DFT results

At the BEEF-vdW level, NbFeSb (F-43m) shows a bulk modulus B of 161 GPa.
According to revPBE+D3, chalcopyrite-type ZnSiP2 has a bulk modulus B of 97 GPa. Measurements on it find a bulk modulus of 97.5 GPa (powder).